Computed values

formula	symmetry	case	experiment	theory	average volume per atom [Å^3/atom]
wurtzite GaN	P63mc	+2% uniaxial strain along [1-100]	unstrained GaN (P63mc): volume = 11.52 Å³/atom (diffraction)	GGA-PBE	11.9
TiV2NbO8	Pmmm	-	-	GGA-PBEsol	10.4
rhombohedral Au2O3Cl	R-3m	-	-	SevenNet-0 (machine-learned potential)	16.1
Ta2NbMoP4	Pmm2	-	-	GGA-PBEsol	15.2
monoclinic HfZrN2O	Cm	(010)-plane biaxial strain: +3%	-	MACE-MPA-0 (machine-learned potential)	12.8
orthorhombic NiCdO4	Imma	pressure: 3 GPa	-	PET-OMAD-S (machine-learned potential)	13.3
orthorhombic ZrRuPBr	Pmm2	-	-	PET-OMAD-S (machine-learned potential)	21.4
monoclinic Cd4SSeTe2	Pm	pressure: 1.5 GPa	-	Stillinger-Weber (force field)	29.0
cubic Mg4Ag3Au	Im-3m	-	-	GGA-PBEsol	17.5
orthorhombic BaSrTi2O6 (BST50)	Amm2	-	-	GGA-PBEsol	12.2
rhombohedral ordered Si0.5Ge0.5	R-3m	-	-	DFT-LDA	20.9
alpha-germanium telluride	-	pressure: 6 GPa	GeTe (Fm-3m) at ambient pressure: volume = 27.16 Å³/atom (diffraction)	RPBE	25.4